With DFT (r2SCAN), we obtain for rhombohedral BaMoF6 in R-3, #148 a V/N of 23.5 Å³/atom. With PET-MAD-S 1.6 (machine-learned potential), we obtain for tetragonal Fr2NbOF5 in I4mm, #107 (-3% strain applied along the [100] axis) a V/N of 23.6 Å³/atom. With HISS, we obtain for tetragonal Ti2Ag4Ni2B in I4/mmm, #139 a V/N of 15.4 Å³/atom. With SevenNet-l3i5 (machine-learned potential), we obtain for Sr2IrGa in R3m a V/N of 34.6 Å³/atom. With r²SCAN+D3(BJ), we obtain for Sr4OSe3 in Pmmm a V/N of 27.1 Å³/atom. With SOGGA, we obtain for trigonal Ni2Ga2Al in P-3m1, #164 ((0001) biaxial strain, ε = -1%) a V/N of 13.1 Å³/atom. Measurements on unstrained Cs3Bi2Br9 (P-3m1) find a volume of 38.79 Å³/atom (diffraction). With DFT-PBEsol, we obtain for trigonal Cs3Bi2Br9 ((0001) biaxial strain, ε = +3%) a V/N of 39.5 Å³/atom. With DFT (LDA), we obtain for tetragonal CsRbCa2Sb2 in P4mm, #99 a V/N of 38.7 Å³/atom.